Simulation summary

Crystal, Symmetry, Case, Theory, Remark, Result, experimental value
alpha-quartz SiO2, P3221, As on Si's site next to a vacancy of Si, r²SCAN, As_Si–v_Si(-3) may not be converged; the host may rearrange around v_Si(-2), E_bind (isolated defects minus complex) for (As_Si-V_Si)^{3-} from As_Si^{-} + V_Si^{2-} 2.19 eV, -
monoclinic TiSmO3Cl, C2/m, "(001) slab, outermost layer Cl, subsurface Sm", r²SCAN, -, surface energy σ 0.3 J m-2, -
HfO2, Pca21, Lu on Hf's site, PBE0, -, ε(0/-) − E_v 0.95 eV, -
hexagonal V4CP2, P-62m, "one carbon and one phosphorus atom with their lattice sites swapped, charge: 0", r²SCAN, -, formation energy of a pair of neighbouring anti-site defects 2.42 eV, -
rhombohedral GaZnAsS, R3m, V_Ga center, r2SCAN with HSE06 band edges, further charges may be stable, number of unpaired electrons (q = +1) 0.00; number of unpaired electrons (q = -1) 0.00; number of unpaired electrons (q = -2) 1; number of unpaired electrons (q = -3) 0.00, -
rock-salt hafnium(IV) carbide, Fm-3m, "(111) slab, outermost layer half a plane of Hf, subsurface C", r²SCAN, -, surface energy σ 4.4 J m-2, "HfC (phase not stated): mean surface energy 1.825 J/m² (1773 K, multiphase equilibrium)"
rhombohedral perovskite lanthanum aluminium oxide, -, Mg_Al–V_O, HSE06, -, E_bind (isolated defects minus complex) for neutral defects 3.95 eV, -
orthorhombic SbN2F5, Immm, "(010) slab, outermost layer 2 F, subsurface N, from the bulk band edges", r2SCAN+rVV10, -, CBM depth below vacuum 5.8 eV, -
rhombohedral Zr2PSe2, R-3m, -, r2SCAN+rVV10, -, energy per unit area required to peel a layer from the bulk 22.4 meV Å⁻²; E_exf per atom 54 meV per atom; single-layer electronic density of states at the Fermi energy 0.29 per eV per atom; single-layer work function Φ 5.45 eV; layer thickness between outermost atomic planes 6.27 angstrom, -
CdCl2, P-3m1, -, r2SCAN+rVV10, -, theoretical direct band gap 4.32 eV, "CdCl2 (R-3m): band gap 6.4 eV (single crystal, near-normal-incidence reflectance)"
tetragonal Sc2La2BaO7, P42/mnm, K_Ba center, r2SCAN with HSE06 band edges, further charges may be stable, ε(0/-) − E_v 0.75 eV; E_c − ε(0/-) 4.58 eV, -
Ga0.25V1.75O3, C2/c, random mixed crystal, HSE06, -, theoretical E_g 2.2 eV, -
orthorhombic Sn3Pd, Cmce, "(110) slab, outermost layer half a plane of Sn, subsurface Pd", r²SCAN, -, change in distance of the outermost Sn atoms from the slab midplane on relaxation -0.59 angstrom, -
orthorhombic ordered Cd0.2Zn0.8Se0.8S0.2, Imm2, "H_i center, growth conditions giving the lowest defect formation energy", r2SCAN with HSE06 band edges, -, formation energy in the +1 charge state with the Fermi level at the valence band maximum 0.58 eV; formation energy in the -1 charge state with the Fermi level at the valence band maximum 4.08 eV, -
hexagonal chromium monoarsenide, P63/mmc, "(10-10) slab, outermost layer As, subsurface 2 Cr", r²SCAN, -, site-projected magnetic moment of the outermost Cr atoms 2.96 μB, -
BaTi4O9, Pmmn, "neutral O vacancy, site 4e at 0.25 0.1 0.76, O-rich", r²SCAN, -, ΔE_f without atomic relaxation 5.81 eV; change in total magnetic moment 0.0 μB, -
orthorhombic In2PbS4, Pnma, "(100) slab, outermost layer Pb, subsurface S", r²SCAN, -, surface energy σ 0.4 J m-2, -
4H-SiC, P63mc, Si on C's site next to interstitial N, HSE06, Si_C–N_i can rearrange into a lower defect; shallow levels aren't counted, lowest stable q -1 e, -
rhombohedral magnesium orthovanadate, R-3m, "F_O center, Wyckoff position 18h (0.15, 0.85, 0.58)", r2SCAN with HSE06 band edges, -, 0–0 transition energy for hole capture starting from charge state 0 3.06 eV; structural relaxation energy after a defect of charge 0 captures a hole 1.16 eV; avg. phonon energy (h⁺ capture at q = 0) 74 meV; lower bound on the electron–phonon coupling strength (Huang–Rhys S) for hole capture at defect charge 0 15.6; classical barrier ΔE_b for non-radiative hole capture in the 0 charge state 0.77 eV; vertical emission energy for radiative hole capture by the 0 state 1.90 eV, -
tetragonal Al2CoMn, P4/mmm, "one cobalt and one manganese atom with their lattice sites swapped, charge: 0", r²SCAN, -, formation energy of a pair of neighbouring anti-site defects 0.89 eV, -
monoclinic MgTi2O10P2, P21/c, "Mg_Ti center, growth conditions giving the lowest defect formation energy", r2SCAN with HSE06 band edges, -, defect formation energy E^f for a mid-gap Fermi level 1.87 eV, -
tetragonal CoYC, P42/mmc, "(100) slab, outermost layer Y2C, subsurface Co2C", r²SCAN, -, WF 3.4 eV, -
orthorhombic silver metasilicate, P212121, "(001) slab, outermost layer Ag, subsurface O", r²SCAN, -, scalar surface stress ½ Tr f (positive if tensile) 0.1 N/m, -
rhombohedral Mg17Y2, R-3m, "(10-11) slab, outermost layer half a plane of Mg, subsurface 2 Mg, Y, 2 Mg, Mg and Mg", r²SCAN, -, WF 3.6 eV, -